Computed values

In experiments on CdTe (F-43m), the volume is 34.01 Å³/atom (diffraction). According to PET-OMAD-S (machine-learned potential), hexagonal cadmium telluride has a cell volume per atom of 34.3 Å3/atom.
According to SevenNet-0 (machine-learned potential), Fe2Co5Cu3 (P3m1) has a cell volume per atom of 11.3 Å3/atom.
At the PBE level, Ge2Sc2Te5 (Cm) shows a cell volume per atom of 29.5 Å3/atom.
In experiments on unstrained AsF5 (P63/mmc), the volume is 15.42 Å³/atom (diffraction). According to PBE+D3(BJ), AsF5 (arsenic pentafluoride) (I4/m) (+0.8% (001) biaxial strain) (remark: doubtful) has a cell volume per atom of 13.9 Å3/atom.
At the PBEsol level, SrSc2HfO6 (Imm2) (-0.75% biaxial strain in the (001) plane) shows a cell volume per atom of 12.4 Å3/atom.
When unstrained Li2O (Fm-3m) is measured, the volume is 8.23 Å³/atom (diffraction). According to PBE, Li2O (lithium oxide) (Fm-3m) (+2.4% (001) biaxial strain) has a cell volume per atom of 8.6 Å3/atom.
According to PBEsol, Sc2In3Al2N7 (R3m) ([0001] axis strained uniaxially by +1.5%) has a cell volume per atom of 11.1 Å3/atom.
When unstrained Tl (P63/mmc) is measured, the volume is 28.57 Å³/atom (297 K, diffraction). According to PET-OMAD-S (machine-learned potential), α-thallium (+0.5% (0001) biaxial strain) has a cell volume per atom of 28.6 Å3/atom.